Task: estimate the GGA-PBE result for Pb3S2Se (No. 156) (remark: without LO-TO splitting).
Answer: top optical phonon 225 cm⁻¹

Q: What does GGA-PBEsol give for Ag2La (No. 191) (remark: without LO-TO splitting)?
A: The top optical phonon is 150 cm⁻¹.

Q: What does GGA-PBE give for AlZr (P-6m2) (remark: without LO-TO splitting)?
A: The top optical phonon is 295 cm⁻¹.

Q: What does PET-OMat-S (machine-learned potential) give for CoPdSi2 (No. 123) (remark: without LO-TO splitting)?
A: The top optical phonon is 378 cm⁻¹.

Q: What does MACE-MPA-0 (machine-learned potential) give for SnPb3S4 (Pm-3m) (remark: without LO-TO splitting)?
A: The top optical phonon is 117 cm⁻¹.

Task: estimate the rev-vdW-DF2 result for HfS4Ti (No. 156) (remark: without LO-TO splitting).
Answer: top optical phonon 347 cm⁻¹

Q: What does GGA-PBEsol give for AlLiZn (No. 99) (remark: without LO-TO splitting)?
A: The top optical phonon is 348 cm⁻¹.

Q: What does GGA-PBE give for Al4AsPSb2 (No. 111) (remark: without LO-TO splitting)?
A: The top optical phonon is 366 cm⁻¹.

Task: estimate the GGA-PBE result for TiZn (No. 221) (under 9 GPa pressure) (remark: without LO-TO splitting).
Answer: top optical phonon 252 cm⁻¹

Q: What does PET-OMat-S (machine-learned potential) give for Au2InNi2 (No. 156) (remark: without LO-TO splitting)?
A: The top optical phonon is 240 cm⁻¹.

Q: What does PET-MAD-S 1.6+D3(BJ) (machine-learned potential) give for cubic perovskite CsCaCl3 (Pm-3m) (+3% biaxial strain in the (110) plane) (remark: without LO-TO splitting)?
A: The top optical phonon is 277 cm⁻¹.

Task: estimate the PET-OMat-S (machine-learned potential) result for In2GaSb3 (Imm2) (remark: without LO-TO splitting).
Answer: top optical phonon 191 cm⁻¹

Q: What does GFN1-xTB (tight binding) give for HfS8W3 (No. 187) (remark: without LO-TO splitting)?
A: The top optical phonon is 425 cm⁻¹.

Task: estimate the PET-MAD-S 1.6 (machine-learned potential) result for In3Ga2AlSb6 (Cm) (remark: without LO-TO splitting).
Answer: top optical phonon 305 cm⁻¹

Task: estimate the GGA-PBEsol result for cubic F3MgRb (remark: without LO-TO splitting).
Answer: top optical phonon 406 cm⁻¹

Task: estimate the GGA-PBEsol result for half-Heusler LiMgP (F-43m) (remark: without LO-TO splitting).
Answer: top optical phonon 348 cm⁻¹

Q: What does GGA-PBE give for Al2O6ScY (No. 44) (remark: without LO-TO splitting)?
A: The top optical phonon is 734 cm⁻¹.

Q: What does LDA give for S2Ti (No. 164) (under biaxial strain of +1.5% in the (0001) plane, other dimensions fixed) (remark: without LO-TO splitting)?
A: The top optical phonon is 369 cm⁻¹.

Task: estimate the GGA-PBEsol result for a nanosheet of CuI (remark: without LO-TO splitting).
Answer: top optical phonon 179 cm⁻¹

Task: estimate the GGA-PBE result for a nanosheet of MoS2Se2W (εxx = +3.2%, other strain components zero, x ∥ shortest lattice vector) (remark: without LO-TO splitting).
Answer: top optical phonon 393 cm⁻¹

Task: estimate the MACE-MPA-0 (machine-learned potential) result for Al2CuNi (No. 123) (under biaxial strain of -4.5% in the (110) plane, other dimensions fixed) (remark: without LO-TO splitting).
Answer: top optical phonon 420 cm⁻¹

Task: estimate the GGA-PBEsol result for Se3TeZn4 (No. 215) (remark: without LO-TO splitting).
Answer: top optical phonon 205 cm⁻¹

Q: What does GGA-PBEsol give for wurtzite AsIn ([1-100], [11-20] shear strain component = +2.25%) (remark: without LO-TO splitting)?
A: The top optical phonon is 213 cm⁻¹.
Experimentally, AsIn (P63mc) has a highest zone-centre phonon of 217.2 cm⁻¹ (nanostructure, 78 K, Raman scattering).

Task: estimate the GGA-PBEsol result for sapphire (Al2O3) (remark: without LO-TO splitting).
Answer: top optical phonon 734 cm⁻¹
In the lab, Al2O3 (R-3c) shows a highest zone-centre phonon of 751 cm⁻¹ (corundum, ceramic, Raman backscattering).